| compound | space group | system | theory | volume per atom [Å^3/atom] | experiment |
|---|---|---|---|---|---|
| orthorhombic SiGe₇ | No. 38 | - | GFN1-xTB (tight binding) | 25 | - |
| M'-YTaO₄ | - | external pressure of 2.5 GPa | SevenNet-l3i5 (machine-learned potential) | 12 | YTaO4 (P2/c) at ambient pressure: volume 12.21 Å³/atom (diffraction) |
| ReTe2 | Pnma | - | PBE+D3(BJ) | 24 | - |
| orthorhombic AuLaH₄ | No. 65 | external pressure of 4.5 GPa | PBE+D3(BJ) | 11 | - |
| cubic LaLi₂In | No. 225 | - | RPBE+D3 | 23 | - |
| hexagonal LaCeBr₆ | No. 174 | -1% strain applied along the [112̄0] axis | DFT-PBE | 32 | - |
| orthorhombic Sc₄Mn₂Al₂Sn₃ | No. 72 | - | DFT-PBE | 20 | - |
| LiMgPdSn-type VMnCoAl | - | - | DFT-PBE | 12 | - |